First-principles data

Formula & Space group & System & Method & Remark & Result & lab value \\
\hline
MgO$_2$ (magnesium peroxide) & Pa-3 & beryllium atom occupying an oxygen lattice site, 12.5% Be & r²SCAN0 & - & computed widest DOS gap near the Fermi level E$_F$ 4.553 eV; computed HOMO-LUMO energy gap ΔE$_{HL}$ 4.553 eV & MgO2 (Pa-3): optical gap = 4.41 eV (nanostructure, UV-Vis absorption) \\
SrPdF6 & R-3 & - & PBE0 & - & computed widest DOS gap near the Fermi level E$_F$ 5.321 eV; computed HOMO-LUMO energy gap ΔE$_{HL}$ 5.321 eV & - \\
Ge3Si3N8 & P-6 & - & HSE06 & - & computed widest DOS gap near the Fermi level E$_F$ 4.865 eV; computed HOMO-LUMO energy gap ΔE$_{HL}$ 4.865 eV & - \\
Sr2CaPbTe4 & P2/m & neutral Te vacancy (next to 1 Ca, 2 Pb and 3 Sr), 32-atom cell & r2SCAN & - & computed widest DOS gap near the Fermi level E$_F$ 1.135 eV; computed HOMO-LUMO energy gap ΔE$_{HL}$ 1.135 eV & - \\
Bi$_2$Fe$_4$SO$_8$ & Pm & middle pair & r²SCAN+rVV10 & not the ground state & computed widest DOS gap near the Fermi level E$_F$ 0.629 eV; computed HOMO-LUMO energy gap ΔE$_{HL}$ 0.629 eV & - \\
RbCrS2O8 & P-3 & - & WC & - & computed widest DOS gap near the Fermi level E$_F$ 1.998 eV; computed HOMO-LUMO energy gap ΔE$_{HL}$ 1.998 eV & - \\
Ti$_2$Ru$_3$Sb$_2$ & R3m & - & PBE0 & - & computed widest DOS gap near the Fermi level E$_F$ 1.778 eV; computed HOMO-LUMO energy gap ΔE$_{HL}$ 1.778 eV & - \\
Sr-åkermanite (Sr2MgSi2O7) & P-421m & - & DD-r²SCANH & - & computed widest DOS gap near the Fermi level E$_F$ 8.437 eV; computed HOMO-LUMO energy gap ΔE$_{HL}$ 8.437 eV & optical gap = 7.29 eV (powder, 10 K, host exciton peak in synchrotron VUV excitation spectrum) \\
Cu$_2$TlInS$_4$ & I-4 & - & HSE06 & doubtful & computed widest DOS gap near the Fermi level E$_F$ 0.537 eV & - \\
MgHgSeTe & Pmm2 & neutral tellurium-on-selenium antisite defect, 32-atom cell & DD-r²SCANH & - & computed widest DOS gap near the Fermi level E$_F$ 1.568 eV; computed HOMO-LUMO energy gap ΔE$_{HL}$ 1.568 eV & - \\
MgCdZn$_4$O$_6$ & Pm & neutral oxygen monovacancy (site 4 of 6), 24-atom cell & HSE06 & - & computed widest DOS gap near the Fermi level E$_F$ 2.218 eV; computed HOMO-LUMO energy gap ΔE$_{HL}$ 2.218 eV & - \\
tellurantimony (antimony telluride) & - & - & r²SCAN0 & - & computed widest DOS gap near the Fermi level E$_F$ 1.218 eV; computed HOMO-LUMO energy gap ΔE$_{HL}$ 1.218 eV & band gap = 0.28 eV \\
SrCoAsO$_6$ & P312 & neutral fluorine interstitial, 27-atom cell & HISS & - & computed widest DOS gap near the Fermi level E$_F$ 2.325 eV; computed HOMO-LUMO energy gap ΔE$_{HL}$ 2.325 eV; M$_{tot}$ per cell 3 μB; maximum local spin moment 1.119 μB & - \\
ordered Mg$_{0.25}$Cd$_{0.75}$Te & P-43m & antimony atom occupying a tellurium lattice site, 1 in 16 & r2SCAN & - & computed widest DOS gap near the Fermi level E$_F$ 1.386 eV; computed HOMO-LUMO energy gap ΔE$_{HL}$ 0.000 eV & - \\
InGaAlSb$_3$ & Cm & neutral gallium-on-indium antisite defect, 36-atom cell & HSE06 & - & computed widest DOS gap near the Fermi level E$_F$ 1.001 eV; computed HOMO-LUMO energy gap ΔE$_{HL}$ 1.001 eV & - \\
Ca$_2$SnO$_4$ (calcium orthostannate) & Pbam & iridium atom occupying a tin lattice site, 1 in 4 & HSE06 & doubtful & computed widest DOS gap near the Fermi level E$_F$ 1.826 eV & undoped Ca2SnO4 (Pbam): band gap = 5.05 eV \\
MgSn$_3$O$_4$ & - & neutral magnesium monovacancy in a sheet, 32-atom cell & LAK & - & computed widest DOS gap near the Fermi level E$_F$ 1.380 eV; computed HOMO-LUMO energy gap ΔE$_{HL}$ 1.062 eV & - \\
In$_3$Al$_3$As$_4$Sb$_2$ & Cm & neutral antimony interstitial, 36-atom cell & HSE06 & - & computed widest DOS gap near the Fermi level E$_F$ 0.542 eV; computed HOMO-LUMO energy gap ΔE$_{HL}$ 0.000 eV & - \\
InAl3As4 & I212121 & neutral Al vacancy (site 1 of 3), 32-atom cell & HSE06 & - & computed widest DOS gap near the Fermi level E$_F$ 1.454 eV; computed HOMO-LUMO energy gap ΔE$_{HL}$ 0.000 eV & - \\
In3Ga3S2Se4 & P3m1 & - & AK13 & - & computed widest DOS gap near the Fermi level E$_F$ 1.196 eV; computed HOMO-LUMO energy gap ΔE$_{HL}$ 1.196 eV & - \\
zinc-blende InSb & F-43m & Al substituting for In, 1 in 16 & HSE06 & - & computed widest DOS gap near the Fermi level E$_F$ 0.488 eV; computed HOMO-LUMO energy gap ΔE$_{HL}$ 0.488 eV & undoped InSb (zincblende, F-43m): band gap = 0.18 eV (298 K) \\
BPSe$_4$ & P222 & - & HSE06+D3 & - & computed widest DOS gap near the Fermi level E$_F$ 2.510 eV; computed HOMO-LUMO energy gap ΔE$_{HL}$ 2.510 eV & - \\
Cu2FeSnS4 & I-42m & - & HISS & not the ground state & computed widest DOS gap near the Fermi level E$_F$ 1.666 eV; computed HOMO-LUMO energy gap ΔE$_{HL}$ 1.666 eV; maximum local spin moment 3.527 μB & optical gap = 1.33 eV (powder, solvothermal spheres 0.4-0.6 um, approximate value) \\
Ga$_5$AlP$_6$ & Pmm2 & silicon atom occupying a phosphorus lattice site (site 1 of 4), 1 in 12 & HSE06 & - & computed widest DOS gap near the Fermi level E$_F$ 1.565 eV; computed HOMO-LUMO energy gap ΔE$_{HL}$ 0.000 eV & - \\